| Crystal | Symmetry | Case | Method | Result | observed |
|---|---|---|---|---|---|
| ZnInAsTe | R3m | - | TASK | electron effective mass m* 0.08 m₀ | - |
| NbMnGa | I4mm | - | LDA (VWN) | electronic density of states near the Fermi level (within about 0.2 eV) 1.152 states/eV per atom; average band velocity magnitude at EF 1.883 10⁵ m/s; largest local magnetic moment (spin contribution) 0.000 μ_B | - |
| Zn2GeSiP4 | I-4 | on the lattice of Zn2GeSiAs4 | PBE0 | calculated band gap Eg 2.43 eV | - |
| Sc2AsSe | C2/m | - | DFT (r2SCAN) | atomic volume 20.4 Å³ per atom | - |
| CuAl6 | C2/m | - | hybrid DFT (HSE06) | atomic volume 15.6 Å³ per atom | - |
| Mg2Zn5STe6 | R3m | - | DFT (r2SCAN) | formation energy from the elements -0.72 eV/atom | - |
| HP-bismuth oxide | - | -1.6% biaxial strain in the (0001) plane | DFT (r2SCAN) | calculated band gap Eg 2.10 eV | Bi2O3 (phase not stated): band gap 2.8 eV (n-type electrode) |
| In2AlGa3P4Sb2 | Cm | - | DFT (r2SCAN) | D_calc 4.624 g/cm^3; avg. NN distance rNN 2.464 angstrom; unit-cell parameter a 18.05 angstrom; lattice parameter b 4.119 angstrom; c 8.290 angstrom; cell angle beta (conventional cell) 103.8 degrees | - |
| ε-molybdenum trioxide | - | -0.75% uniaxial strain along [001] | HISS+SOC | calculated minimum direct band gap 4.950 eV | MoO3 (orthorhombic alpha-MoO3, Pnma): smallest direct gap 3.2 eV (nanostructure, diffuse reflectance spectroscopy) |
| GaAlAsSb | Pmm2 | -2.4% biaxial strain in the (001) plane | SG4 | strain energy 9.222 meV atom⁻¹; mean in-plane normal stress in the tension-positive convention -2.428 GPa | - |
| Y4AgZn | P4/mmm | - | MACE-MPA-0 (machine-learned potential) | formation energy from the elements -0.21 eV/atom | - |
| Ag2ZnPbTe4 | I-42m | at 4 GPa | r2SCAN+SOC | electronic density of states near the Fermi level (within about 0.2 eV) 0.203 states/eV per atom | - |